Simulation summary

β-Si3N4 (space group P63/m), -2.4% biaxial strain in the (0001) plane | GGA-PBEsol | calculated energy gap: 3.72 eV; vs lab value: unstrained Si3N4 (amorphous): band gap 5.0 eV (298 K)
Li4AgInGe2 (space group R-3m) | GGA-PBE | density of states within about 0.2 eV of the Fermi energy: 0.315 states/eV per atom
ordered In0.5Ga0.5N (space group #8), -1% uniaxial strain along [001] | GGA-PBEsol | mean atomic volume: 13.3 Å3/atom
Cd2Zn6S5Se3 (space group P3m1) | Stillinger-Weber (force field) | elastic stiffness constant C44: 29.90 GPa
TiS2 (space group P-3m1), +2.4% biaxial strain in the (0001) plane | PBE+D3(BJ) | minimum optical phonon frequency ω_min at the Γ point (imaginary modes negative): 141.1 cm^-1
ZnCdSSe (space group #156), -2.4% biaxial strain in the (0001) plane | Stillinger-Weber (force field) (remark: without LO-TO splitting) | ω_max(Γ): 434 cm^-1
LiCu2F5 (space group Cmcm), +2.4% uniaxial strain along [001] | HSE | net magnetization: 0.25 μ_B/atom
Sr2SnTiO6 (space group P4/mmm) | rSCAN | calculated energy gap: 2.25 eV
Sb2S3 (space group #166), +0.75% biaxial strain in the (0001) plane | LDA | minimum optical phonon frequency ω_min at the Γ point (imaginary modes negative): 63.59 cm^-1
Al2B2N3P (space group Pmm2) | LDA | conduction-band effective mass: 0.38 mₑ
Ga2Al2Cu7 (space group #187), +3% uniaxial strain along [1-100] | GGA-PBE | mean lateral strain ε_lat: -0.851 %
Ge2ZrSiO6 (space group Pmm2), at 3 GPa | rSCAN | calculated Eg (direct): 2.604 eV
AlY2ScO6 (space group #146), on the lattice of ScIn2AlO6 | GGA-PBEsol | directionally averaged hole effective mass (harmonic mean): 1.532 mₑ
Al4Mg3 (space group #12), +1% biaxial strain in the (001) plane | LDA | calculated energy gap: 0.00 eV
B2 LuMg (space group Pm-3m) | MACE-MPA-0 (machine-learned potential) | mean atomic volume: 26.0 Å3/atom; vs lab value: volume 25.89 Å³/atom (diffraction)
face-centered cubic Ta | GGA-PBE | mean atomic volume: 18.7 Å3/atom; vs lab value: Ta (P-421m): volume 18.34 Å³/atom (diffraction)
In2TlP3 (space group #156), +1.5% uniaxial strain along [1-100] | GGA-PBEsol | mean lateral strain ε_lat: -0.430 %
Mg2CaSb2 (space group #164) | GGA-PBEsol | calculated Eg (direct): 1.364 eV
W2CaBaO8 (space group #82), at 5 GPa | SCAN | conduction-band effective mass: 2.12 mₑ
MgCdZn2Te4 (space group Pm) | PBE+D3 | conduction-band effective mass: 0.10 mₑ
PbHfBa2O6 (space group #123) | GGA-PBE | mean atomic volume: 15.6 Å3/atom
MgHfO3 (space group Pm-3m) | r²SCAN | mean atomic volume: 13.2 Å3/atom
GaMn3N (space group #123), +1.5% biaxial strain in the (001) plane | GGA-PBEsol (remark: not the ground state) | density of states within about 0.4 eV of the Fermi energy: 0.908 states/eV per atom | largest single-site spin moment (m_max): 1.666 Bohr magnetons | strain energy per atom: 5.859 meV/atom | average of the two in-plane principal stresses (tension taken as positive): 6.085 GPa; vs lab value: unstrained GaMn3N (cubic, Pm-3m): ordered moment 2.34 μB (for Mn, 4.2 K)
ordered InP0.5As0.5 (space group #156), P3m1 order with 50% unlike pairs | GGA-PBEsol | mean atomic volume: 26.8 Å3/atom